Simulation summary

Compound & Space group & Case & Method & Remark & Result & experiment \\
\hline
TaS$_{2}$ (tantalum sulfide) & - & 2D slab, -1% biaxial strain in its plane & DFT (PBEsol) & - & density of states within about 0.2 eV of the Fermi level 0.495 states/eV per atom & - \\
Zn2GeSiN4 & Pc & +2.25% biaxial strain in the (001) plane & DFT (PBEsol) & - & lattice constant a 5.224 Å; lattice constant b 5.462 Å; lattice constant c 8.123 Å; density 5.369 g/cm³; mean distance to the nearest neighbour 1.844 Å; shortest distance from Ge to its first shell of neighbours 1.861 Å & - \\
CdZn4O5 & I-4m2 & - & r2SCAN meta-GGA & - & calculated band gap 0.7 eV & - \\
AuInSeTe & P3m1 & at 2 GPa & DFT (PBEsol) & - & volume 29 Å³/atom & - \\
natrite (Na$_{2}$CO$_{3}$) & - & +3% biaxial strain in the (001) plane, other dimensions held & HSE06@PBE & - & calculated band gap 5.7 eV & - \\
Sn3Ge3N8 & C2 & - & DFT (PBE) & - & volume 13 Å³/atom & - \\
SrAgSCl & P4/nmm, No. 129 & - & WC & - & mean electron effective mass 0.26 m_e & - \\
NiAs-type MoN & - & -2.4% biaxial strain in the (10-10) plane, other dimensions held & DFT (PBEsol) & - & density of states within about 0.2 eV of the Fermi level 0.432 states/eV per atom; mean Fermi velocity 7.416 10⁵ m/s; mean in-plane stress, positive in tension -26.10 GPa & - \\
Mn$_{6}$InGaC$_{2}$ (manganese indium gallium carbide) & P4/mmm, No. 123 & +3% biaxial strain in the (001) plane & DFT (PBE) & - & strain normal to the (001) plane -2.962 % & - \\
Cd2PI & R3m & - & PBE+D3(BJ) & without LO-TO splitting & highest zone-center phonon frequency 297 cm-1 & - \\
intermetallic Co$_{7}$Ni & Pmm2, No. 25 & - & MEAM (force field) & - & shear modulus (Hill average) 88.51 GPa; Young's modulus (Hill average) 231.7 GPa; Poisson's ratio (Hill average) 0.309; longitudinal speed of sound in a polycrystal 6.008 km/s; transverse speed of sound in a polycrystal 3.160 km/s; elastic Debye temperature 472.6 K & - \\
NbWS$_{2}$Se$_{2}$ & - & 2D slab & r2SCAN meta-GGA & - & density of states within about 0.2 eV of the Fermi level 0.460 states/eV per atom & - \\
beta-P$_{4}$S$_{5}$ & - & at 1 GPa & HSE06 hybrid DFT & - & calculated smallest direct gap 3.156 eV & - \\
δ-AuSn & P63/mmc & -4.5% biaxial strain in the (11-20) plane & DFT (PBEsol) & - & strain normal to the (11-20) plane 5.886 % & - \\
NbWO$_{4}$ (niobium tungsten oxide) & Cmmm, No. 65 & - & DFT (PBE) & - & density of states within about 0.2 eV of the Fermi level 0.517 states/eV per atom; shear modulus (Hill average) 121.9 GPa; Young's modulus (Hill average) 315.8 GPa & - \\
LaNd$_{3}$Cr$_{4}$O$_{12}$ (lanthanum neodymium chromium oxide) & Pm, No. 6 & - & PBE+U & - & volume 12 Å³/atom & - \\
HfTiZr2S8 & C222 & +3% biaxial strain in the (100) plane & DFT (PBE) & - & longest distance from Hf to its first shell of neighbours 2.570 Å; strain normal to the (100) plane -2.567 % & - \\
ZrRuN2 & R-3m & - & DFT (PBE) & - & density 8.551 g/cm³; mean distance to the nearest neighbour 2.200 Å; lattice constant a 3.318 Å; lattice constant c 13.46 Å; mean distance from the Ru site to its 6 nearest neighbours 2.178 Å & - \\
polar orthorhombic ZrO$_{2}$ & - & +0.5% biaxial strain in the (001) plane & DFT-LDA & - & hole mass (harmonic mean over directions) 1.905 m_e & - \\
intermetallic Li$_{2}$AgBi & F-43m, No. 216 & - & r2SCAN meta-GGA & - & volume 20 Å³/atom & volume = 19.10 Å³/atom (diffraction) \\
Y$_{2}$Ni$_{3}$PCl & R3m, No. 160 & +1% uniaxial strain along [0001] & DFT (PBE) & - & volume 18 Å³/atom & - \\
LuNiSn & Pnma & - & DFT (PBE) & - & net magnetic moment 0.0 μB/atom & - \\
Hf$_{3}$InN$_{4}$ (hafnium indium nitride) & Pm-3m, No. 221 & - & DFT-LDA & - & density of states within about 0.2 eV of the Fermi level 0.281 states/eV per atom & - \\
CdB2ZrO6 & R-3 & +2% biaxial strain in the (0001) plane, other dimensions held & DFT (PBE) & - & mean electron effective mass 0.66 m_e & - \\
ordered NaCl$_{0.5}$I$_{0.5}$ & Amm2, No. 38 & - & PW91 & doubtful & hole mass (harmonic mean over directions) 0.880 m_e & - \\
2H-AlN & - & - & WC & - & volume 11 Å³/atom & volume = 10.43 Å³/atom (diffraction) \\
PtCoSi$_{4}$ (platinum cobalt silicide) & R-3m, No. 166 & at 10 GPa & revTPSS & - & density of states within about 0.2 eV of the Fermi level 0.181 states/eV per atom & - \\
ZrTi5N6 & C2/m & - & DFT (PBEsol) & - & lattice constant a 5.236 Å; lattice constant b 9.068 Å; lattice constant c 5.233 Å; density 5.879 g/cm³; mean distance to the nearest neighbour 2.092 Å; β of the conventional cell 109.5 ° & - \\
HgZnSSe & Pmm2, No. 25 & - & DFT-LDA & without LO-TO splitting & highest zone-center phonon frequency 286 cm-1 & - \\
NaH (sodium hydride) & Fm-3m, No. 225 & +1.2% uniaxial strain along [001] & TPSS & doubtful & hole mass (harmonic mean over directions) 1.521 m_e & - \\
HfSc$_{3}$N$_{4}$ (hafnium scandium nitride) & Pm-3m, No. 221 & - & DFT (PBEsol) & - & lowest optical phonon at the zone centre (negative if imaginary) 200.7 cm⁻¹ & - \\
W & Fm-3m & - & DFT (PBE) & - & density of states within about 0.2 eV of the Fermi level 1.300 states/eV per atom; mean Fermi velocity 4.628 10⁵ m/s & - \\